Computed values

AlGa$_2$PAs$_2$ (space group #44) was studied in DFT (PBEsol), where its E$_f$ equals -0.39 eV/atom.
ordered In$_{0.4}$Ga$_{0.2}$Al$_{0.4}$As (space group #160) was studied in r2SCAN meta-GGA, where its E$_f$ equals -0.47 eV/atom.
Within DFT (PBE), ordered Sn$_{0.5}$Ge$_{0.5}$S$_{0.5}$Te$_{0.5}$ (space group #160) (remark: doubtful: it includes the strain energy of another functional's geometry) is found to have an E$_f$ of -0.22 eV/atom.
Within PET-MAD-S 1.6 (machine-learned potential), Pb2BiSbS6 (space group C2/m) is found to have an E$_f$ of -0.33 eV/atom.
Ti$_2$ZrHf$_3$N$_6$ (space group #6) was studied in r2SCAN meta-GGA (remark: doubtful: it includes the strain energy of another functional's geometry), where its E$_f$ equals -1.97 eV/atom.
C49 titanium disilicide was studied in DFT (PBE) (remark: doubtful: it includes the strain energy of another functional's geometry), where its E$_f$ equals -0.55 eV/atom. In the lab, TiSi2 (Fddd) shows a formation enthalpy of -171 kJ/mol, or -0.591 eV/atom (solute-solvent drop calorimetry).
Within DFT-LDA, Ni$_3$Nb (space group #59) is found to have an E$_f$ of -0.36 eV/atom. In experiments on Ni3Nb (Pmmn), the formation enthalpy is -130 kJ/mol (give or take 0.049, by calorimetry).
CsCl-type SiRu was studied in DFT (PBEsol), where its E$_f$ equals -0.72 eV/atom. When SiRu (phase not stated) is measured, the formation enthalpy is -84.5 kJ/mol, or -0.438 eV/atom (298 K).
Within DFT (PBE), beta-Sn-type indium antimonide (remark: doubtful: it includes the strain energy of another functional's geometry) is found to have an E$_f$ of 0.01 eV/atom. In experiments on InSb (F-43m), the formation enthalpy is -30.5 kJ/mol.
Within PET-MAD-S 1.6 (machine-learned potential), Sn$_3$ZnTe$_4$ (space group #221) is found to have an E$_f$ of -0.23 eV/atom.
Within PET-MAD-S 1.6 (machine-learned potential), Sn$_3$In (space group #225) is found to have an E$_f$ of 0.18 eV/atom.
Within DFT (PBEsol), ordered Ti$_{0.5}$Zr$_{0.5}$O$_2$ (space group #125) is found to have an E$_f$ of -3.32 eV/atom. In experiments on ZrTiO4 (Pbcn), the formation enthalpy is -2024.1 kJ/mol (298 K).